DFT results

OFR2 gives CoIn2Zr6 (#189) (remark: doubtful: it includes the strain energy of another functional's geometry) a formation energy of -0.30 eV per atom.

SevenNet-0 (machine-learned potential) predicts that MgSe2Sn (#186) (remark: doubtful: it includes the strain energy of another functional's geometry) has a formation energy of -0.75 eV per atom.

LDA predicts that Au2MoNi (#99) has a formation energy of 0.03 eV per atom.

r²SCAN gives TiHfGaAl (Pmmm) a formation energy of -0.45 eV per atom.

RPA@r²SCAN gives Nb2MoPt (Fm-3m) a formation energy of -0.23 eV per atom.

WC gives CdGeN2 (#122) a formation energy of -0.18 eV per atom.

GGA-PBEsol predicts that As6In7Sb (#160) has a formation energy of -0.16 eV per atom.

LDA predicts that AsSn2Te (#166) has a formation energy of -0.12 eV per atom.

GGA-PBEsol predicts that AuGa2Zr (#123) has a formation energy of -0.59 eV per atom.

SOGGA predicts that Ge3Pb (#166) has a formation energy of 0.20 eV per atom.

optB86b-vdW predicts that BaSrPdMg (R3m) has a formation energy of -0.34 eV per atom.

PET-OMat-S (machine-learned potential) gives FeSbV (#194) a formation energy of 0.09 eV per atom.

GGA-PBEsol gives Ge2Ta (#180) a formation energy of -0.32 eV per atom.

r²SCAN predicts that ordered Hf0.75Ti0.25Se2 (#12) has a formation energy of -1.34 eV per atom.

r²SCAN predicts that YScB4 (Immm) has a formation energy of -0.74 eV per atom.

LDA predicts that hydrophilite (CaCl2) has a formation energy of -2.63 eV per atom. In the lab, it shows a formation enthalpy of -795.4 kJ/mol (quoted from a thermochemical compilation).

PET-OMat-S (machine-learned potential) gives Al2GaInP3Sb (#8) a formation energy of -0.35 eV per atom.

GGA-PBEsol predicts that Al6CuIrTi (#99) has a formation energy of -0.24 eV per atom.

r²SCAN predicts that BaPt2As2 (I4/mmm) has a formation energy of -0.84 eV per atom.

r²SCAN+rVV10 predicts that CsLiMgO2 (#12) has a formation energy of -2.13 eV per atom.

GGA-PBEsol predicts that AgCaH4Rb (#107) has a formation energy of 0.02 eV per atom.

GGA-PBEsol predicts that dehydroxylated pyrophyllite (Al2Si4O11) (P-1) (remark: doubtful: it includes the strain energy of another functional's geometry) has a formation energy of -2.82 eV per atom.

r²SCAN+SOC predicts that AgGaMg2 (#160) has a formation energy of -0.08 eV per atom.

WC predicts that Cd3MgS3Se (#160) has a formation energy of -0.82 eV per atom.

PET-MAD-S 1.6+D3(BJ) (machine-learned potential) gives Mg2PAt (I-42d) a formation energy of -0.78 eV per atom.

r²SCAN+SOC gives Al2InN6Sc3 (#156) a formation energy of -1.46 eV per atom.

GGA-PBEsol gives AlSnS2 (R-3m) a formation energy of -0.80 eV per atom.

vdW-DF3-opt1 predicts that CdS3Te3Zn5 (#156) has a formation energy of -0.52 eV per atom.

HSE gives LaSc3 (#187) a formation energy of 0.07 eV per atom.

r²SCAN+SOC gives Hf3N2Zn2Zr (#8) (remark: doubtful: it includes the strain energy of another functional's geometry) a formation energy of -1.06 eV per atom.

GGA-PBEsol predicts that C8Cs (#191) has a formation energy of -0.10 eV per atom. As measured, C8Cs (phase not stated) has a formation enthalpy of -20.2 kcal/mol (298 K).

r²SCAN+D3(BJ) predicts that Ga2AlBSb4 (R3m) (remark: doubtful: it includes the strain energy of another functional's geometry) has a formation energy of 0.05 eV per atom.